DFT results

Task: estimate the PBE+U result for Eu3Pd8CuAs6 [C2/m].
Answer: cell volume per atom 19 Å3/atom

Task: estimate the r²SCAN result for PbAg2O2 [I41/amd].
Answer: cell volume per atom 17 Å3/atom
Measurements on PbAg2O2 (C2/c) find a volume of 17.34 Å³/atom (diffraction).

Task: estimate the DFT-LDA result for Cd2SnSe2Te [I4/mmm].
Answer: cell volume per atom 25 Å3/atom

Q: What does GGA-PBEsol give for Li2InAlSe4 [I-4]?
A: The cell volume per atom is 24 Å3/atom.

Q: What does GGA-PBE give for HfSnTe4 [I-4]?
A: The cell volume per atom is 41 Å3/atom.

Task: estimate the GGA-PBEsol result for W3MoSe12 [P4/mmm].
Answer: cell volume per atom 29 Å3/atom

Task: estimate the GGA-PBE result for Cd2SSe [P4/mmm].
Answer: cell volume per atom 22 Å3/atom

Task: estimate the PET-MAD-S 1.6 (machine-learned potential) result for TaW3Ge2Si6 [Cm].
Answer: cell volume per atom 14 Å3/atom